DFT results

- 2H-SiGe, uniaxial strain ∥ [1-100]: -0.75%: DFT (PBEsol) calculated minimum direct band gap 0.414 eV
- Ge: PET-MAD-S 1.6 (machine-learned potential) HV (empirical estimate) 5.423 GPa, polycrystalline longitudinal elastic wave velocity vl 4.533 km s⁻¹, transverse elastic wave velocity in the polycrystal 2.617 km s⁻¹, θD from elastic constants 304.2 K; vs experiment: Knoop hardness 7.65 GPa, longitudinal speed of sound 5400 m/s, transverse speed of sound 3.18 km/s (298 K, quasi-isotropic), Debye temperature 370 K (diamond)
- KLi7O4 (P-43m): PBE+D3(BJ) calculated band gap 4.1 eV
- Ge3N4 (P31c): DFT (PBE) density ρ 5.072 g/cc, mean NN distance 1.852 angstrom, unit cell dimension a 8.305 angstrom, c-axis lattice parameter 6.006 angstrom, mean distance between the germanium site and the 4 closest atoms 1.859 angstrom; vs experiment: density 5.25 g/cm³ (α), a = 8.202, c = 5.941 Å (α)
- alumotantite (AlTaO4), (010) in-plane biaxial strain of +0.5%: PET-MAD-S 1.6 (machine-learned potential) E_strained − E_unstrained 0.685 meV/atom, average in-plane stress (σxx + σyy)/2 (tensile > 0) 2.214 GPa
- CsRbMgSe2 (P-4m2): DFT-LDA calculated minimum direct band gap 1.734 eV
- C (Fd-3m), -2% biaxial strain in the (001) plane: PBE+D3 harmonic mean of the directional hole effective masses 0.336 m_e, E_strained − E_unstrained 17.01 meV/atom, average in-plane stress (σxx + σyy)/2 (tensile > 0) -24.88 GPa; vs experiment: C (diamond, Fd-3m): hole mass 1.1 m_e (single crystal, 1e+16 carriers per cm³, 300 K, type IIb, p-type, optical)
- In2PSb (R-3m): BLYP electronic density of states at the Fermi level N(EF) 0.594 states/eV per atom
- ZnSnS2 (Pm): MACE-MPA-0 (machine-learned potential) mean atomic volume 24 Å³/atom
- fluorite HfO2, at 6 GPa: HSE06@PBE calculated minimum direct band gap 5.662 eV; vs experiment: HfO2 (monoclinic, P21/c) at ambient pressure: smallest direct gap 5.61 eV (powder, 300 K, diffuse reflectance)
- Cd2Hg2S3Se (P3m1), (10-10) in-plane biaxial strain of +2%, no out-of-plane cell relaxation: DFT (PBE) lowest zone-center optical phonon frequency (negative if imaginary) 24.71 cm-1
- purple gold (AuAl2), at 20 GPa: r2SCAN meta-GGA mean atomic volume 16 Å³/atom; vs experiment: AuAl2 (Fm-3m) at ambient pressure: volume 18.00 Å³/atom (diffraction)
- RhCo (Fd-3m): MACE-MPA-0 (machine-learned potential) compression modulus 223 GPa
- SrGeCO (P3m1): DFT (PBEsol) density ρ 4.876 g/cc, mean NN distance 2.040 angstrom, unit cell dimension a 3.473 angstrom, c-axis lattice parameter 6.138 angstrom, mean distance between the germanium site and the 4 closest atoms 2.018 angstrom
- TeSe3 (Fmmm): r2SCAN meta-GGA mean atomic volume 25 Å³/atom
- D0a Cu3Al: DFT (PBEsol) ΔHf -0.2 eV per atom; vs experiment: Cu3Al (phase not stated): formation enthalpy -16.8 kcal/mol, or -0.182 eV/atom (298 K)